PET-OMAD-S (machine-learned potential) gives Pb₂CSn (space group P-4m2) a cell volume per atom of 26.1 Å³ per atom.
PBEsol gives ordered In₀.₅Al₀.₂₅Ga₀.₂₅Sb (space group Pm) (m/n superlattice, m = 2, n = 2) a cell volume per atom of 31.8 Å³ per atom.
r2SCAN predicts that LiLaCdSb₂ (space group Pmmm) has a cell volume per atom of 26.3 Å³ per atom.
LDA gives hcp Cd (space group P63/mmc) a cell volume per atom of 19.8 Å³ per atom. In experiments on it, the volume is 21.59 Å³/atom (diffraction).
PBE predicts that FeB (space group Cmcm) has a cell volume per atom of 8.0 Å³ per atom. In experiments on FeB (Pnma), the volume is 8.23 Å³/atom (300 K, diffraction).
PET-OMat-S (machine-learned potential) predicts that Ga2AlInN2As2 (space group P3m1) (1 + 1 superlattice) has a cell volume per atom of 18.3 Å³ per atom.
optB88-vdW gives 2H-WSe₂ a cell volume per atom of 21.5 Å³ per atom. In the lab, it shows a volume of 20.15 Å³/atom (diffraction).
PBE gives ordered WHf₀.₅Ti₀.₅O₄ (space group Pmma) (m/n superlattice, m = 2, n = 2) a cell volume per atom of 11.7 Å³ per atom.
PBEsol gives CoPdNi (space group P3m1) a cell volume per atom of 12.0 Å³ per atom.
optB88-vdW gives HfSn₃Se₈ (space group Cm) a cell volume per atom of 27.3 Å³ per atom.
PET-OMat-S (machine-learned potential) gives CaAlIn (space group Imma) (1 + 1 superlattice) a cell volume per atom of 24.5 Å³ per atom.
PET-OMat-S (machine-learned potential) gives Pd a cell volume per atom of 15.3 Å³ per atom. Measurements on Pd (Fm-3m) find a volume of 14.75 Å³/atom (diffraction).
LDA predicts that BiOCl (space group P4/nmm) has a cell volume per atom of 17.7 Å³ per atom. Measurements on BiOCl (P4/nmm) find a volume of 18.49 Å³/atom (293 K, diffraction).
rev-vdW-DF2 gives ordered Sn₀.₅Ge₀.₅S₀.₅Se₀.₅ (space group Pm) a cell volume per atom of 24.1 Å³ per atom.
PBE predicts that TaVNb₂As₂P₂ (space group Pmn2₁) (m/n superlattice, m = 2, n = 2) has a cell volume per atom of 16.4 Å³ per atom.
PBEsol gives ordered AlSb₀.₅As₀.₅ (space group P-4m2) (m/n superlattice, m = 1, n = 1) a cell volume per atom of 26.0 Å³ per atom.